Computed values

## tetragonal TiCoRuTa (P4mm, #99)
GGA-PBE results
atomic volume: 14.7 Å3/atom

## monoclinic MgSn$_{5}$O$_{6}$ (Pm, #6)
HSE06@PBE results
calculated VBM–CBM gap: 1.11 eV

## tetragonal TiHfSiGeO$_{8}$ (I$\bar{4}$m2, #119)
mBJ results
directionally averaged hole effective mass (harmonic mean): 3.073 mₑ

## YTaO4 (Cmmm)
HSE06 hybrid DFT results
calculated E$_{g}$ (direct): 3.934 eV
measured: YTaO4 (C2/c): optical gap 5.0 eV (single crystal, absorption edge from Tauc plots of polarized transmittance)

## rhombohedral GeC (R$\bar{3}$m, #166)
PET-OMat-S (machine-learned potential) results
Voigt–Reuss–Hill shear modulus: 134.2 GPa
Young's modulus (Voigt–Reuss–Hill average): 296.0 GPa
C11: 347.8 GPa
C12: 69.66 GPa
C13: -21.45 GPa
C33: 371.6 GPa

## ordered Hf$_{0.4}$Zr$_{0.6}$S$_{2}$, sheet, in-plane ε$_{xx}$ = ε$_{yy}$ = +2.4%
GGA-PBE results
nearest-neighbor distance averaged over all atoms: 2.581 angstrom
height difference Δz between the highest and lowest atoms: 2.829 angstrom
smallest first-neighbour distance of zirconium: 2.590 angstrom
first-shell Zr bond distance (max.): 2.597 angstrom

## cubic TiPbO$_{3}$ (Pm$\bar{3}$m, #221), lattice parameters set to PbSnO$_{3}$ values
GGA-PBE results
remark: without LO-TO splitting
maximum zone-center phonon frequency (no LO-TO splitting): 391 cm^-1
measured: unstrained TiPbO3 (tetragonal perovskite, P4mm): highest zone-centre phonon 626.8 cm⁻¹ (ceramic, 300 K, unpolarised Raman)

## IrCoAl2 (P4/mmm), -2% uniaxial strain along [110]
GGA-PBEsol results
magnetic moment: 0.04 μB/atom

## cubic AlCNi$_{3}$ (Pm$\bar{3}$m, #221), biaxial ε$_{∥}$ = -2.25%, (001) plane
GGA-PBE results
density: 6.855 g/cc
nearest-neighbor distance averaged over all atoms: 2.011 angstrom
smallest first-neighbour distance of nickel: 1.844 angstrom
first-shell Ni bond distance (max.): 1.915 angstrom
lattice strain perpendicular to the (001) planes: 1.488 %

## trigonal ZrSiC$_{2}$ (P3m1, #156)
GGA-PBE results
lowest zone-centre optic mode frequency (negative when imaginary): 31.04 cm^-1

## rhombohedral SnCdO$_{3}$ (R32, #155), +1.5% uniaxial deformation along [1$\bar{1}$00]
GGA-PBEsol results
strain averaged over the two transverse directions: -0.573 %

## MoO$_{2}$, sheet
HSE06@PBE results
E$_{vac}$ − E$_{VBM}$: 6.99 eV

## trigonal Ni$_{9}$Fe$_{2}$Mn (P$\bar{3}$m1, #164)
revPBE results
DOS within ~0.4 eV of E$_{F}$: 0.778 states/eV per atom
spin polarisation near the Fermi level: -36.96 %
maximum local spin moment: 3.184 μ_B

## orthorhombic SnSrRb$_{2}$IBr$_{5}$ (Pmmm, #47), under 0.5 GPa
DFT-LDA results
atomic volume: 38.3 Å3/atom

## rhombohedral NiPtSi$_{4}$ (R$\bar{3}$m, #166), under 2 GPa
PET-OMat-S (machine-learned potential) results
atomic volume: 14.7 Å3/atom

## orthorhombic PbNi$_{4}$Ce (Cmmm, #65)
GGA-PBE results
atomic volume: 16.3 Å3/atom

## orthorhombic Ti$_{2}$ZrHfSi$_{4}$ (Pmmm, #47), under 20 GPa
r2SCAN meta-GGA results
first-shell Ti bond distance (max.): 2.767 angstrom
relative volume change: -12.25 %

## cubic RuS$_{2}$ (Pa$\bar{3}$, #205), lattice parameters set to RuSe$_{2}$ values
r2SCAN+rVV10 results
calculated VBM–CBM gap: 0.67 eV
measured: unstrained RuS2 (pyrite, Pa-3): band gap 1.3 eV (indirect, approximate, optical absorption)

## monoclinic AlSc$_{6}$YN$_{8}$ (C2/m, #12)
GGA-PBE results
lattice parameter a: 10.12 angstrom
unit cell dimension b: 4.566 angstrom
unit-cell edge length c: 8.979 angstrom
density: 4.443 g/cc
nearest-neighbor distance averaged over all atoms: 2.187 angstrom
β angle of the conventional unit cell: 116.3 °

## trigonal ordered GaSe$_{0.25}$S$_{0.75}$ (P3m1, #156), biaxially strained by +3.6% in the (0001) plane, cell otherwise fixed
PBE+D3(BJ) results
electron effective mass: 0.15 mₑ

## trigonal Sn$_{2}$SbAuTe$_{5}$ (P3m1, #156), lattice parameters set to Ge$_{2}$SbAuTe$_{5}$ values
GGA-PBEsol results
nearest-neighbor distance averaged over all atoms: 2.912 angstrom
avg. NN distance at the Sn site (6 neighbors): 3.004 angstrom

## monoclinic Cd$_{3}$TeO$_{6}$ (P2$_{1}$/c, #14), biaxial ε$_{∥}$ = +1.5%, (010) plane
GGA-PBEsol results
electron effective mass: 0.16 mₑ

## cubic Sn$_{2}$LaNaO$_{6}$ (Fm$\bar{3}$m, #225)
GGA-PBE results
remark: without LO-TO splitting
maximum zone-center phonon frequency (no LO-TO splitting): 813 cm^-1

## orthorhombic WTi$_{3}$Si$_{4}$ (Pmmm, #47)
TPSS results
DOS within ~0.2 eV of E$_{F}$: 0.532 states/eV per atom